Compound	Symmetry	Case	Method	Remark	Result	lab value
delafossite CuRhO2	R-3m	-	PBE	-	direction-averaged hole mass mh (harmonic mean) 2.099 m_0	-
orthorhombic Al3P2N	Imm2, No. 44	-	LDA	doubtful: the gap is so narrow that the bands may be inverted	direction-averaged hole mass mh (harmonic mean) 0.494 m_0	-
tetragonal TiRu2Cu	P4/mmm, No. 123	-	PBEsol	-	near-Fermi-level density of states (DOS, window half-width ≈ 0.2 eV) 1.095 states/eV per atom; mean Fermi velocity ⟨vF⟩ 2.846 10⁵ m/s; Hill-averaged shear modulus GH 82.68 GPa; polycrystalline Young's modulus (Hill) 222.4 GPa; elastic stiffness coefficient c11 378.6 GPa; elastic stiffness coefficient c12 112.1 GPa	-
trigonal In2GaP3	P-3m1, No. 164	-	PET-OMAD-S (machine-learned potential)	-	mean atomic volume 19 Å³/atom	-
rock-salt SnP	Fm-3m, No. 225	-	PET-OMat-S (machine-learned potential)	-	mean atomic volume 22 Å³/atom	-
rhombohedral Y2Si	R-3m, No. 166	-	PBEsol	-	near-Fermi-level density of states (DOS, window half-width ≈ 0.2 eV) 1.121 states/eV per atom; mean Fermi velocity ⟨vF⟩ 2.477 10⁵ m/s; free-carrier plasma energy averaged over all directions 2.794 eV; basal-plane Drude plasma energy ħω_p 2.777 eV; c-axis Drude plasma frequency 2.827 eV; ρ × λ (directional average) 21.35 10⁻¹⁶ Ω m²	-
anatase TiO2	I41/amd, No. 141	under 3 GPa pressure	PET-OMAD-S (machine-learned potential)	-	mean atomic volume 11 Å³/atom	TiO2 (I41/amd) at ambient pressure: volume 11.36 Å³/atom (diffraction)
trigonal ordered Sc0.5Ga0.5N	P3m1, No. 156	biaxially strained by +1.5% in the (0001) plane	PBEsol	-	mean atomic volume 13 Å³/atom	-
cubic Pd	Fm-3m, No. 225	biaxially strained by +1.5% in the (001) plane	PBE	-	near-Fermi-level density of states (DOS, window half-width ≈ 0.2 eV) 2.112 states/eV per atom; mean Fermi velocity ⟨vF⟩ 2.949 10⁵ m/s; free-carrier plasma energy averaged over all directions 7.415 eV; basal-plane Drude plasma energy ħω_p 7.421 eV; c-axis Drude plasma frequency 7.404 eV; ρ × λ (directional average) 4.136 10⁻¹⁶ Ω m²	unstrained Pd (Fm-3m): plasma energy 5.67 eV (from infrared Drude fit, optical), plasma energy 6.5 eV (crystalline, Drude fit), plasma energy 6.5 eV (crystalline, Drude range up to 0.16 eV, damping 0.16 eV, optical)
alpha-GeTe	R3m, No. 160	-3% (0001) biaxial strain, out-of-plane dimension fixed	PBE	-	lowest ω_opt(Γ) (< 0 if imaginary) 104.1 1/cm	-
ZB GaAs	-	biaxially strained by -4.5% in the (001) plane	PBEsol on HSE06 bands + spin-orbit coupling	-	isotropically averaged electron mobility μe at 300 K 397.3 cm² V⁻¹ s⁻¹; mean μe in the strained plane at 300 K 337.0 cm² V⁻¹ s⁻¹; μe at 300 K (⊥ strained plane) 517.9 cm² V⁻¹ s⁻¹; isotropically averaged hole mobility (T = 300 K) 1283 cm² V⁻¹ s⁻¹; average hole mobility in the strained plane at 300 K 1503 cm² V⁻¹ s⁻¹; component of the hole mobility tensor normal to the strained plane at 300 K 842.6 cm² V⁻¹ s⁻¹	unstrained GaAs (F-43m): electron mobility 8000 cm²/(V s) (295 K, Hall mobility), hole mobility 400 cm²/(V s) (low field)
cubic ordered Zn0.75Cd0.25O	Pm-3m, No. 221	-	LDA	doubtful	near-Fermi-level density of states (DOS, window half-width ≈ 0.4 eV) 0.026 states/eV per atom	-
trigonal YGaN2	P3m1, No. 156	-	PET-OMat-S (machine-learned potential)	-	Hill-averaged shear modulus GH 32.63 GPa; polycrystalline Young's modulus (Hill) 89.81 GPa; elastic stiffness coefficient c11 169.6 GPa; elastic stiffness coefficient c12 92.17 GPa; elastic stiffness coefficient c13 98.11 GPa; elastic stiffness coefficient c33 171.9 GPa	-
tetragonal ZrH2	-	-	WC	-	near-Fermi-level density of states (DOS, window half-width ≈ 0.2 eV) 0.194 states/eV per atom; mean Fermi velocity ⟨vF⟩ 4.505 10⁵ m/s	-
tetragonal TiNbRu2	P4/mmm, No. 123	-	r2SCAN	-	near-Fermi-level density of states (DOS, window half-width ≈ 0.2 eV) 0.692 states/eV per atom; mean Fermi velocity ⟨vF⟩ 3.389 10⁵ m/s	-
half-Heusler ScPdSb	-	under 6 GPa pressure	HSE06	-	calculated smallest direct gap 1.631 eV	-
D022 NbAl3	I4/mmm	-	WC	-	E_form -0.4 eV per atom	-
rhombohedral KNbO3	R3m, No. 160	-	PBEsol	-	ΘD (elastic) 449.8 K	-
6H-SiC	-	under uniaxial strain of -0.8% in the [0001] direction	MEAM (force field)	-	strain-induced change in total energy 1.019 meV/atom; uniaxial stress σ (positive in tension) -3.948 GPa	-
TiPtSi	Pnma	-	PET-OMAD-S (machine-learned potential)	-	bulk modulus K 187 GPa	-
zinc-blende GeC	F-43m	-	PBE+D3	-	mean atomic volume 12 Å³/atom	-
tetragonal AlB2N3	I-4m2, No. 119	biaxially strained by +0.8% in the (001) plane	PBE0@PBE	-	calculated bandgap energy 5.3 eV	-
TiSiO4	F-43m	-	PBEsol	-	bulk modulus K 116 GPa	-
gamma-MgAgSb	-	under 1.5 GPa pressure	WC	-	near-Fermi-level density of states (DOS, window half-width ≈ 0.2 eV) 0.154 states/eV per atom; mean Fermi velocity ⟨vF⟩ 7.146 10⁵ m/s	-
InAl2P2As	I-4m2	-	PBEsol	-	elastic stiffness coefficient c13 57.68 GPa; elastic stiffness coefficient c33 107.9 GPa; elastic stiffness coefficient c44 50.51 GPa; Voigt-Reuss-Hill Poisson ratio ν_VRH 0.280; HV (empirical estimate) 5.853 GPa; polycrystalline longitudinal elastic wave velocity vl 5.847 km/s	-
zinc-blende CdTe	F-43m	at 8 GPa	Stillinger-Weber (force field)	-	mean atomic volume 28 Å³/atom	CdTe (F-43m) at ambient pressure: volume 34.01 Å³/atom (diffraction)
body-centered cubic Mo	-	-	r2SCAN	-	electrical resistivity at 300 K 5 μΩ cm	resistivity 5.17 μΩ cm (273 K)
Cd2MgS2Se	I-4m2	-	PBEsol	-	density 4.330 g/cm^3; average nearest-neighbor distance 2.509 Å; a-axis length 4.158 Å; c-axis length 17.40 Å; average of the 4 shortest interatomic distances from the Mg site 2.456 Å	-
antifluorite K2Se	Fm-3m	-	PBEsol	-	calculated bandgap energy 2.1 eV	-
hcp Lu	-	under 1 GPa pressure	PBEsol	-	near-Fermi-level density of states (DOS, window half-width ≈ 0.2 eV) 1.556 states/eV per atom; mean Fermi velocity ⟨vF⟩ 3.421 10⁵ m/s; Hill-averaged shear modulus GH 37.10 GPa; polycrystalline Young's modulus (Hill) 90.70 GPa; elastic stiffness coefficient c11 105.3 GPa; elastic stiffness coefficient c12 32.50 GPa	Lu (P63/mmc) at ambient pressure: Young's modulus 68 GPa (polycrystal, 298 K); Lu (hcp, P63/mmc) at ambient pressure: shear modulus 27.2 GPa, C11 86.23 GPa (single crystal, 300 K), C12 32 GPa (single crystal, 300 K, adiabatic)
rock-salt SrS	Fm-3m, No. 225	biaxially strained by +0.75% in the (001) plane	r2SCAN	-	direction-averaged hole mass mh (harmonic mean) 0.565 m_0; strain-induced change in total energy 1.100 meV/atom; average in-plane stress (σxx + σyy)/2 (tensile > 0) 0.939 GPa	-
D022 TiAl3	-	-	r2SCAN	-	mean atomic volume 16 Å³/atom	-